DFT results

Q: What does vdW-DF-cx give for TaC [No. 189]?
A: The volume is 12.0 Å3/atom.
In the lab, TaC (Fm-3m) shows a volume of 11.04 Å³/atom (diffraction).

Task: estimate the SevenNet-0 (machine-learned potential) result for Tl$_{2}$FBr [No. 123].
Answer: K$_{0}$ 20 GPa